{"compound": "BaZnP", "space_group": "C2/m", "method": "PET-MAD-S 1.6 (machine-learned potential)", "remark": "without LO-TO splitting", "highest zone-center phonon [cm-1]": 284}
{"compound": "rhombohedral Zn₃CdSeTe₃", "space_group": "R3m, rhombohedral", "system": "I_Te (site 3 of 3), 1/12 substitution", "method": "r2SCAN-L", "remark": "doubtful: it includes the strain energy of another functional's geometry", "substitution energy [eV]": 1.30}
{"compound": "triclinic K₂HZnSbS₄", "space_group": "P1̄, triclinic", "system": "Sr_K (9-fold site), 1/8 substitution", "method": "r2SCAN+D4", "remark": "doubtful: a missing or small moment may come from starting with too little spin, or none", "substitution energy [eV]": -0.39}
{"compound": "(101)-oriented tetragonal WVGe₄ surface", "space_group": "P4/mmm, tetragonal", "system": "t_film = 9.1 Å", "method": "r2SCAN+rVV10", "density of states within about 0.2 eV of the Fermi level [states/eV per atom]": 0.590}
{"compound": "tetragonal RhCuCo₂Hf₄", "space_group": "P4/mmm, tetragonal", "method": "DFT-PBEsol", "remark": "doubtful: the cells may be in different spin or electronic states, so their differences needn't come from the stated change", "density of states within about 0.4 eV of the Fermi level [states/eV per atom]": 0.903}
{"compound": "(110)-oriented orthorhombic Fe₂CsSe₃ surface", "space_group": "Cmcm, orthorhombic", "system": "t_film = 22.1 Å", "method": "DFT-HSE06", "magnetic moment [μB/atom]": 0.83}
{"compound": "tetragonal SnNb₂", "space_group": "I4/mmm, tetragonal", "system": "V_Nb⁰, supercell size: 27 atoms", "method": "r2SCAN+D3(BJ)-ATM+SOC", "density of states within about 0.4 eV of the Fermi level [states/eV per atom]": 0.547}
{"compound": "MoAl5", "space_group": "P6322", "method": "mBEEF", "density of states within about 0.4 eV of the Fermi level [states/eV per atom]": 0.191}
{"compound": "(100)-oriented tetragonal CoIr₃ surface", "space_group": "I4/mmm, tetragonal", "system": "t_film = 5.6 Å", "method": "DFT-PBEsol", "remark": "doubtful", "density of states within about 0.2 eV of the Fermi level [states/eV per atom]": 1.311, "spin polarisation near the Fermi level [%]": -6.66, "largest spin moment on one atom [μB]": 1.404}
{"compound": "breyite (CaSiO3)", "space_group": "P-1", "system": "Bi substituting for Si (site 1 of 3), 1 in 6", "method": "TPSSh", "calculated widest gap near the Fermi level [eV]": 3.776, "calculated gap between filled and empty levels [eV]": 1.268, "net spin moment of the cell [μB]": 1, "largest spin moment on one atom [μB]": 0.285}
{"compound": "(100)-oriented monoclinic InAuPd₄ surface", "space_group": "C2/m, monoclinic", "system": "t_film = 4.2 Å", "method": "DFT-r2SCAN", "surface energy [J/m2]": 1.61}
{"compound": "MgTiCuIn", "space_group": "P4mm", "method": "DFT-PBEsol", "bulk modulus [GPa]": 82}
{"compound": "Nb2Se", "space_group": "P4/nmm", "method": "HSE06+D3(BJ)", "volume [Å³/atom]": 17.2, "measured": "Nb2Se (C2/m): volume 18.51 Å³/atom (diffraction)"}
{"compound": "monoclinic Li₂H₂Zn₂C₂SeO₇", "space_group": "Cm, monoclinic", "system": "near pair", "method": "DFT-PBEsol", "calculated widest gap near the Fermi level [eV]": 1.980, "calculated gap between filled and empty levels [eV]": 1.980}
{"compound": "orthorhombic ZrBe₂", "space_group": "Cmmm, orthorhombic", "method": "DFT-r2SCAN", "density of states within about 0.4 eV of the Fermi level [states/eV per atom]": 0.630}
{"compound": "Co2Pd3Ni", "space_group": "Cm", "system": "Zn substituting for Ni, 1 in 6", "method": "DFT-r2SCAN", "density of states within about 0.4 eV of the Fermi level [states/eV per atom]": 0.838, "spin polarisation near the Fermi level [%]": -64.92, "net spin moment of the cell [μB]": 33.42, "largest spin moment on one atom [μB]": 2.177}